Simulation summary

Formula  Space group  System  Method  Remark  Result  lab value
orthorhombic W₃Mo₃B₂P₂  #38  -  LDA  -  volume 12.4 Å3/atom  -
IrRh  Pmmm  -1% uniaxial strain along [001]  PET-MAD-S 1.6 (machine-learned potential)  -  strain-induced change in total energy 2.052 meV/atom; uniaxial normal stress (compression negative) -4.720 GPa  -
cubic PdSe  #225  -  r²SCAN  -  C44 12.63 GPa; νH 0.385  -
Fe4N  Pm-3m  +1% uniaxial strain along [001], other dimensions held  GGA-PBEsol  doubtful  average nearest-neighbor distance ⟨dNN⟩ 2.007 angstrom; d_min(Fe–first shell) 1.850 angstrom; longest center-to-vertex distance in the Fe coordination polyhedron 2.629 angstrom  -
hexagonal HfCu₃  #194  -  GGA-PBEsol  without LO-TO splitting  highest phonon wavenumber at q = 0 (without LO–TO splitting) 222 cm-1  -
SnGeO4  -  sheet, +1.6% uniaxial strain along a shortest lattice vector, other dimensions held  GGA-PBE  -  electron affinity (EA) 5.76 eV  -
TiWO5  Pmm2  -  GGA-PBEsol  -  density 5.660 g/cm3; average nearest-neighbor distance ⟨dNN⟩ 1.826 angstrom; lattice parameter a 3.817 angstrom; b lattice parameter 12.65 angstrom; lattice parameter c 3.788 angstrom; mean distance between the titanium site and the 5 closest atoms 1.943 angstrom  -
Ta4VC5  C2/m  -  r²SCAN  -  lattice parameter a 10.38 angstrom; b lattice parameter 3.123 angstrom; lattice parameter c 7.658 angstrom; density 12.82 g/cm3; average nearest-neighbor distance ⟨dNN⟩ 2.164 angstrom; β (conventional cell) 119.4 deg  -
trigonal PbHgSeTe  #156  -  LDA  -  lattice parameter a 4.316 angstrom; lattice parameter c 8.520 angstrom; density 7.422 g/cm3; average nearest-neighbor distance ⟨dNN⟩ 2.772 angstrom  -
hexagonal AlBNAs  #187  constrained to the AlBNP lattice  PBE+D3(BJ)  -  average nearest-neighbor distance ⟨dNN⟩ 1.824 angstrom; mean distance between the arsenic site and the 3 closest atoms 1.824 angstrom  -
Ga₂Se₂Te  -  two-dimensional structure  HSE  doubtful: this k-mesh is coarse for a metal  workfunction 5.23 eV  -
rock-salt InN  -  uniaxially strained by -0.8% along [001]  rSCAN  -  calculated bandgap energy 0.43 eV  unstrained InN (wurtzite, P63mc): band gap 0.69 eV (0 K)
MnSe  R-3m  at 2 GPa  BLYP  -  volume 20.3 Å3/atom  MnSe (P63mc) at ambient pressure: volume 24.70 Å³/atom (diffraction)
cubic BeCo₂Si  #225  -  GGA-PBEsol  -  mean density of states in a window of roughly ±0.2 eV centred on EF 0.391 states/eV per atom; ⟨vF⟩ 3.315 10⁵ m/s; free-carrier plasma energy averaged over all directions 4.523 eV; directionally averaged resistivity–mean free path product 14.00 10⁻¹⁶ Ω m²  -
elpasolite-type Cs₂KAgF₆  -  -  rSCAN  doubtful: it includes the strain energy of another functional's geometry  formation enthalpy -2.28 eV per atom  -
Ta2Ru3Co3  Pmmm  -  LAK  -  volume 13.7 Å3/atom  -